Task: estimate the r2SCAN meta-GGA result for Pb5S2I6 (C2/m).
Answer: unit-cell parameter a 14.744 Å, b lattice parameter 4.488 Å, c lattice constant 14.881 Å and β angle 98.48 °
In the lab, it shows a = 14.338, b = 4.437, c = 14.552 Å (single crystal, single-crystal X-ray diffraction, on the paper's own axes).

Q: What does PBE+D3 give for monoclinic chromous sulfide (CrS) (C2/c) (remark: D3 may have made this false; in its own antiferromagnetic order)?
A: The net magnetic moment μ is 0.0 Bohr magnetons per atom.

Task: estimate the DFT (PBEsol) result for monticellite (calcium magnesium orthosilicate) (Pnma).
Answer: rigidity modulus μ of the isotropic aggregate 56.1 GPa, effective isotropic Young modulus Y 143 GPa, ν_iso 0.276, elastic tensor component C11 150 GPa, elastic tensor component C12 76.7 GPa and elastic tensor component C13 60.5 GPa
In the lab, it shows a shear modulus of 55.2 GPa (monticellite (olivine), single crystal, 298 K, isotropic average).

Q: What does G₀W₀@r²SCAN give for rhombohedral cesium trichlorogermanate (r2SCAN+rVV10 optimized structure)?
A: The theoretical minimum direct band gap is 3.38 eV.

Q: What does r²SCAN+D3 give for monoclinic double perovskite Sr2InNbO6?
A: The formation energy from the elements is -2.9 eV atom⁻¹.

Q: What does r²SCAN+rVV10 give for tetragonal BiOI (P4/nmm) (remark: the highest polar mode's)?
A: The TO phonon frequency at Γ is 449 cm⁻¹.

Q: What does DFT-LDA give for aragonite-type barium carbonate?
A: The formation energy from the elements is -2.6 eV atom⁻¹.
In experiments on it, the formation enthalpy is -2.527 eV/atom (witherite, 298 K).

Q: What does r2SCAN meta-GGA give for platinum (Pt)?
A: The atomic volume is 15 A^3/atom.
In experiments on it, the volume is 15.08 Å³/atom (diffraction).

Q: What does DFT (PBE) give for β-lithium metagallate?
A: The high-frequency dielectric constant ε_∞ is 3.33.
In experiments on LiGaO2 (Pna21), the electronic permittivity is 2.99 (along a, spectroscopic ellipsometry).

Task: estimate the PBE+D3 result for tetragonal thallium gallium ditelluride (TlGaTe2) (I4/mcm).
Answer: unit-cell parameter a 8.387 Å and c lattice constant 6.815 Å
Measurements on it find a = 8.429, c = 6.865 Å (diffraction).

Q: What does r²SCAN0 give for β-germanium disulphide (r2SCAN+rVV10 optimized structure)?
A: The theoretical minimum direct band gap is 4.42 eV.

Task: estimate the rev-vdW-DF2 result for Fe4O5 (Cmcm).
Answer: formation energy from the elements -1.2 eV atom⁻¹

Q: What does PBE+D3 give for cubic rubidium cobalt trifluoride (RbCoF3) (Pm-3m) (remark: without LO-TO splitting)?
A: The maximum zone-center phonon frequency (no LO-TO splitting) is 350 cm⁻¹.
In the lab, it shows a highest zone-centre phonon of 372.6 cm⁻¹ (infrared reflectivity fit).

Task: estimate the r²SCAN0 result for orthorhombic perovskite sodium trifluoromanganate.
Answer: theoretical energy band gap 6.3 eV

Q: What does B3LYP give for AlB2-type magnesium diboride (P6/mmm)?
A: The Θ_D is 1038 K.
Experiment gives MgB2 (P6/mmm) a Debye temperature of 1050 K (calorimetric, specific heat).

Task: estimate the optB86b-vdW result for C15 LaRh2 (Fd-3m).
Answer: formation energy from the elements -0.7 eV atom⁻¹

Q: What does revPBE+D3 give for orthorhombic Cs2Cd3Te4 (Ibam)?
A: The formation energy from the elements is -0.6 eV atom⁻¹.

Q: What does r²SCAN+D3 give for Li (Im-3m)?
A: The rigidity modulus μ of the isotropic aggregate is 4.60 GPa, the effective isotropic Young modulus Y is 12.4 GPa, the ν_iso is 0.351, the elastic tensor component C11 is 15.0 GPa, the elastic tensor component C12 is 13.3 GPa and the elastic tensor component C13 is 13.3 GPa.
In experiments on Li (Im-3m), the shear modulus is 4.23 GPa (bcc), the Young's modulus is 11.47 GPa (bcc, 83 K), the Poisson's ratio is 0.359 (bcc), the C11 is 13.5 GPa (cubic, single crystal, 298 K, adiabatic) and the C12 is 11.4 GPa (300 K).

Q: What does r2SCAN meta-GGA give for anatase TiO2 (I41/amd) (remark: the highest of several in any direction)?
A: The longitudinal-optical (LO) phonon frequency at the Brillouin zone center is 860 cm⁻¹.

Task: estimate the revTPSS result for orthorhombic aluminium tungstate (Al2W3O12) (Pbcn).
Answer: unit-cell parameter a 12.766 Å, b lattice parameter 9.134 Å and c lattice constant 9.227 Å

Task: estimate the r²SCAN+D4 result for rock-salt SrS (Fm-3m).
Answer: atomic volume 27 A^3/atom
Experimentally, it has a volume of 27.27 Å³/atom (diffraction).

Q: What does r²SCANh give for rock-salt barium monoselenide?
A: The unit-cell parameter a is 6.644 Å.
Measurements on it find a = 6.59 Å (powder, X-ray diffraction).

Q: What does optB86b-vdW give for orthorhombic CePt (Cmcm)?
A: The unit-cell parameter a is 3.824 Å, the b lattice parameter is 11.021 Å and the c lattice constant is 4.391 Å.
As measured, it has a = 3.884, b = 10.845, c = 4.516 Å (diffraction, on the paper's own axes).

Q: What does r²SCAN+rVV10 give for B2 HfCo (Pm-3m)?
A: The Hf spin moment is 0.18 Bohr magnetons and the Co spin moment is 1.42 Bohr magnetons.

Q: What does optB88-vdW give for rhombohedral dibismuth triselenide (R-3m)?
A: The elastic tensor component C33 is 36.5 GPa, the elastic tensor component C44 is 20.6 GPa and the elastic tensor component C66 is 28.5 GPa.

Task: estimate the B3LYP result for NdVO4 (I41/amd).
Answer: formation energy from the elements -3.3 eV atom⁻¹

Task: estimate the AM05 result for NaGe3P3 (Pmc21).
Answer: theoretical energy band gap 1.1 eV
Experimentally, it has an optical gap of 2.06 eV (at an unstated temperature, by diffuse reflectance).

Task: estimate the r²SCAN+rVV10 result for double perovskite barium zinc tungstate.
Answer: binding energy per atom relative to free atoms 5.94 eV atom⁻¹

Q: What does HSE06+D3 give for MnPd (Pm-3m)?
A: The Mn spin moment is 4.33 Bohr magnetons.
Experimentally, MnPd (P4/mmm) has an ordered moment of 4.4 μB (for Mn, neutron diffraction).

Task: estimate the QSGW with the vertex result for monoclinic BiCdO2Cl (P2_1/m) (r2SCAN+rVV10 optimized structure).
Answer: theoretical energy band gap 5.2 eV

Task: estimate the DFT (PBE) result for D019 Mg3Cd.
Answer: atomic volume 22 A^3/atom

Task: estimate the PBE0 result for spinel cobalt(II) chromite.
Answer: theoretical energy band gap 4.7 eV
Experimentally, it has a band gap of 2.5 eV (single crystal, 10 K, optical conductivity onset from reflectivity).